BaLa$_{4}$Cu$_{5}$O$_{15}$ (P4/m); r2SCAN meta-GGA; highest magnetic moment on any atom 0.45 μB; net magnetization 0.00 T; absolute spin polarisation at the Fermi level 0.0 %; FM stabilisation energy against the most favourable competing order -8 meV per magnetic atom
HoNiTe$_{2}$ (P$\bar{3}$m1); r2SCAN meta-GGA (remark: 4f moments left out; the magnetic order is undecided); highest magnetic moment on any atom 0.46 μB; net magnetization 0.06 T; absolute spin polarisation at the Fermi level 12 %; FM stabilisation energy against the most favourable competing order 1 meV per magnetic atom
Ti$_{5}$Sn$_{3}$C$_{3}$ (P3m1); r2SCAN meta-GGA (remark: the magnetic order is undecided); highest magnetic moment on any atom 0.06 μB; net magnetization 0.02 T; absolute spin polarisation at the Fermi level 4 %; FM stabilisation energy against the most favourable competing order 2 meV per magnetic atom
GdIrSn (P$\bar{6}$2m); r2SCAN meta-GGA; highest magnetic moment on any atom 7.10 μB; net magnetization 1.32 T; absolute spin polarisation at the Fermi level 1 %; FM stabilisation energy against the most favourable competing order 4 meV per magnetic atom
DyNi₂BeSi (I4mm); r2SCAN meta-GGA (remark: 4f moments left out; the magnetic order is undecided); highest magnetic moment on any atom 0.28 μB; net magnetization 0.09 T; absolute spin polarisation at the Fermi level 8 %; FM stabilisation energy against the most favourable competing order 0.0 meV per magnetic atom
ScZrV$_{2}$Si$_{2}$ (P4mm); r2SCAN meta-GGA (remark: the magnetic order is undecided); highest magnetic moment on any atom 0.65 μB; net magnetization 0.00 T; absolute spin polarisation at the Fermi level 0.0 %; FM stabilisation energy against the most favourable competing order -4 meV per magnetic atom
Ba2EuAu2 (P-3m1); DFT (PBE); highest magnetic moment on any atom 6.80 μB; net magnetization 0.40 T; absolute spin polarisation at the Fermi level 29 %; FM stabilisation energy against the most favourable competing order 9 meV per magnetic atom
YUO$_{4}$ (P4/mmm); r2SCAN meta-GGA (remark: the magnetic order is undecided); highest magnetic moment on any atom 0.96 μB; net magnetization 0.15 T; absolute spin polarisation at the Fermi level 100 %; FM stabilisation energy against the most favourable competing order 0.0 meV per magnetic atom
EuSe$_{2}$ (P4/nmm); r2SCAN meta-GGA; highest magnetic moment on any atom 6.53 μB; net magnetization 1.00 T; absolute spin polarisation at the Fermi level 89 %; FM stabilisation energy against the most favourable competing order 8 meV per magnetic atom [measured: EuSe2 (tetragonal, I4/mcm): saturation moment per atom 2.333 μB (single crystal, in a saturating field, 2 K, isothermal magnetisation)]
CsCl-type CoBe; r2SCAN meta-GGA; highest magnetic moment on any atom 0.51 μB; absolute spin polarisation at the Fermi level 64 %
CaFeIrSi2 (I-4m2); r2SCAN meta-GGA; highest magnetic moment on any atom 2.15 μB; net magnetization 0.00 T; absolute spin polarisation at the Fermi level 0.0 %; FM stabilisation energy against the most favourable competing order -74 meV per magnetic atom
Sr$_{2}$Y$_{2}$CuGa$_{3}$ (Pmm2); r2SCAN meta-GGA; highest magnetic moment on any atom 0.06 μB; net magnetization 0.02 T; absolute spin polarisation at the Fermi level 1 %